Calculated properties

Sn incorporated in Si(001) at ε = −1% under Cl exposure with Δμ(Cl) = −0.27 eV by r²SCAN => surface energy γ 0.670 J m-2, threshold chemical potential for clearing -0.983 eV, distance in chemical potential to a phase boundary 0.71 eV, ΔE_seg -0.141 eV
1.5-µm-thick AlSb layer doped at 1 × 10¹⁵ cm⁻³ by VASP (PBE) (remark: an upper limit) => common logarithm of the tunnelling current at the onset of breakdown -20 A/cm²
22 µm of 3C-GaN, doped to 2e15 cm⁻³ by GGA-PBEsol => mixing energy relative to the binary end members 6.5 meV per atom
Li3SbO3 (space group R-3) by HSE => calculated band gap 3.98 eV
ArAs4NeO6 (space group #8) by vdW-DF3-opt2 => ρ_calc 3.29 g/cm3
MnO7V2 (space group #149) by r2SCAN+U => magnetic moment 0.00 Bohr magnetons per atom
BeSiSr (space group #194) by GGA-PBE => ρ_calc 3.20 g/cm3, cohesive energy 3.57 eV/atom, density of states at the Fermi level 0.30 per eV per atom
WSe2 with 10^18.3 niobium dopant atoms per cubic centimetre, synthesized at 480 °C with the anion share set to 0.7 by VASP (PBEsol with hybrid band edges) => common logarithm of the number of holes per cubic centimeter 17.62, acceptor ionization energy 0.139 eV, supersaturation of the dopant -0.578 eV
Heusler Au2InLa (100) by GGA-PBE => E_vac − EF 4.14 eV
RbNdTe4 (space group P4/nbm), face: (0 0 1) by r2SCAN+rVV10 => proportion of the equilibrium crystal habit covered by {001} faces 20 %
YScNi (space group P-62m) by r²SCAN => formation energy per atom -0.28 eV/atom
AlGeSe (space group #166) by r2SCAN+D4 => formation energy per atom -0.58 eV/atom
BaIr2 (space group #191) by GGA-PBE => formation energy per atom -0.08 eV/atom
KAlTe2 (space group C2/c) by r2SCAN+rVV10 => magnetic moment 0.00 Bohr magnetons per atom
InNaO2 (space group #141) by r²SCAN => ρ_calc 5.84 g/cm3, E_compound − E_competing phases 58 meV per atom, cohesive energy 4.11 eV/atom
CdO4S (space group #82) by r²SCAN => magnetic moment 0.00 Bohr magnetons per atom
CaFeO3 (space group #74) by r²SCAN => volume per atom 10.6 Å3/atom
monoclinic ClKO3 by HSE => calculated band gap 7.13 eV [measured: band gap = 8.0 eV (reflection and photoemission yield spectra)]
HfZrBi (space group P4/nmm) by r2SCAN+rVV10 => ρ_calc 10.94 g/cm3, cohesive energy 5.23 eV/atom, density of states at the Fermi level 0.797 per eV per atom
AlF6MgNa (space group #74) by r²SCAN => formation energy per atom -3.65 eV/atom
AcIrLu (space group #139) by r²SCAN => volume per atom 26.7 Å3/atom
B2H12Sr3 (space group #15) by r²SCAN => magnetic moment 0.00 Bohr magnetons per atom
F6SiSr (space group #132) by r²SCAN => ρ_calc 3.80 g/cm3, E_compound − E_competing phases 31 meV per atom, cohesive energy 5.25 eV/atom
hexagonal Laves phase Co3GeMn2 by r²SCAN => maximum local moment m_max 3.84 Bohr magnetons, absolute spin polarisation at the Fermi level 62 %, min(E_non-FM) − EFM 22 meV per magnetic atom